When trigonal ordered Mg$_{0.5}$Zn$_{0.5}$S$_{0.5}$Se$_{0.5}$ (space group #156) (at 1.5 gigapascals) is calculated with PET-MAD-S 1.6+D3(BJ) (machine-learned potential), the mean κ$_{lat}$ (T = 300 K) is 13.77 W/(m K), the in-plane (⊥ c) lattice thermal conductivity at 300 K is 14.50 W/(m K), the lattice thermal conductivity in the c direction at 300 K is 12.30 W/(m K) and the mean phonon thermal conductivity κ$_{ph}$ at 300 K, excluding phonon-isotope scattering is 14.85 W/(m K). When ScB3N4 (space group P-43m) is calculated with PET-OMAD-S (machine-learned potential), the mean κ$_{lat}$ (T = 300 K) is 11.97 W/(m K) and the mean phonon thermal conductivity κ$_{ph}$ at 300 K, excluding phonon-isotope scattering is 12.01 W/(m K). As measured, RuAs2 (Pnnm) has a thermal conductivity of 16 W/(m K) (polycrystal, 295 K, laser flash). When marcasite-type RuAs2 (space group Pnnm) is calculated with PET-MAD-S 1.6 (machine-learned potential), the mean κ$_{lat}$ (T = 300 K) is 32.30 W/(m K) and the mean phonon thermal conductivity κ$_{ph}$ at 300 K, excluding phonon-isotope scattering is 35.48 W/(m K). We ran PET-OMAD-S+D3(BJ) (machine-learned potential) on tetragonal ordered BeTe$_{0.5}$Se$_{0.5}$ (space group #115) and found that its mean κ$_{lat}$ (T = 300 K) is 66.81 W/(m K), its in-plane (⊥ c) lattice thermal conductivity at 300 K is 72.17 W/(m K), its lattice thermal conductivity in the c direction at 300 K is 56.10 W/(m K) and its mean phonon thermal conductivity κ$_{ph}$ at 300 K, excluding phonon-isotope scattering is 102.8 W/(m K).